According to HSE03, Mn3Pd2PtNi6 (C2/m) (remark: doubtful: the cell isn't fully relaxed) has a calculated band gap of 0.0 eV.
At the LDA level, MoCrN (P4/nmm) (on the lattice of NbCrN) shows a calculated band gap of 0.0 eV.
According to HSE06, BaGaSiSrZn2 (P3m1) (on the lattice of BaSrZn2SiSn) has a calculated band gap of 0.0 eV.
At the TASK level, Sc2Te3 (Immm) shows a calculated band gap of 0.8 eV.
According to HSE06, Ba2LaO6Zr (C2/m) (-0.8% uniaxial strain along [010]) has a calculated band gap of 0.0 eV.
According to LDA, MgPt2Sn (I4/mmm) has a calculated band gap of 0.0 eV.
At the HSE06 level, BaLaPt2Bi2 (P-3m1) shows a calculated band gap of 0.0 eV.
At the MS-PBEl level, Mg5NbO6 (C2/m) (remark: doubtful: a missing or small moment may come from starting with too little spin, or none) shows a calculated band gap of 0.0 eV.
According to r2SCAN, In2O3 (Pnma) has a calculated band gap of 0.9 eV. When In2O3 (cubic bixbyite, Ia-3) is measured, the band gap is 2.9 eV (indirect).
According to HSE06+D3(BJ), tetradymite-type Bi2SeTe2 (R-3m) (+1.5% uniaxial strain along [1-100]) has a calculated band gap of 0.3 eV. When unstrained Bi2SeTe2 (R-3m) is measured, the band gap is 0.3 eV.
According to r2SCAN, AuRbS (Cmcm) has a calculated band gap of 2.3 eV.
At the HSE06 level, Tl2Ga2S3Se (Cm) shows a calculated band gap of 2.2 eV.
According to N12, In2Se6Zn3 (R3) has a calculated band gap of 0.9 eV.
At the HSE06 level, kesterite AgCuSe4SnZn shows a calculated band gap of 0.5 eV. Experimentally, AgCuSe4SnZn (alloy, I-4) has a band gap of 1.12 eV (film).
At the HSE12s+SOC level, C3Nb2Ta4 (P3m1) shows a calculated band gap of 0.0 eV.
According to HSE06, AlCa3CdMg (I4/mmm) has a calculated band gap of 0.0 eV.
According to PBEsol+U, ClLuTe (P4/nmm) has a calculated band gap of 0.5 eV.
According to GW (G₀W₀@PBEsol), La3O7Ta (C222_1) has a calculated band gap of 5.3 eV. Measurements on La3O7Ta (orthorhombic weberite, Cmcm) find a band gap of 4.6 eV.
At the HSE06 level, Cu4Mo (I4/m) shows a calculated band gap of 0.0 eV.
According to r2SCAN, ordered BaAl0.5Ga1.5O4 (P1) has a calculated band gap of 4.0 eV.
At the GW (G₀W₀@HSE06) level, As2F2O6Zr (P-3m1) shows a calculated band gap of 7.5 eV.
At the LDA level, full-Heusler AlRu2Ti shows a calculated band gap of 0.0 eV.
According to HSE06, AlLu3 (Pm-3m) has a calculated band gap of 0.0 eV.
According to TASK, ordered Ga0.5Al0.5S (Pnma) has a calculated band gap of 2.2 eV.
According to TASK, RbCsMgBrCl3 (I4mm) has a calculated band gap of 7.5 eV.
At the r2SCAN-L level, CaNPt (P4/mmm) shows a calculated band gap of 0.0 eV.
According to AM05, ThCr2Si2-type As2LaPd2 (on the lattice of CaPd2As2) has a calculated band gap of 0.0 eV. In experiments on unstrained As2LaPd2 (ThCr2Si2 type, collapsed tetragonal, I4/mmm), the band gap is 0 eV (a metal, no gap).
At the optB88-vdW level, Ru4V3Zr (P4/mmm) shows a calculated band gap of 0.0 eV.
According to vdW-DF, MoNi2 (Fd-3m) has a calculated band gap of 0.0 eV.
According to HSEsol+SOC, AuTaZn2 (Fm-3m) has a calculated band gap of 0.0 eV.
At the WC level, O2Sn (Pmn2_1) shows a calculated band gap of 0.9 eV. As measured, O2Sn (rutile, P42/mnm) has a band gap of 3.7 eV (0 K).
According to HSE06, Al2As3BiGa2 (R3m) has a calculated band gap of 0.0 eV.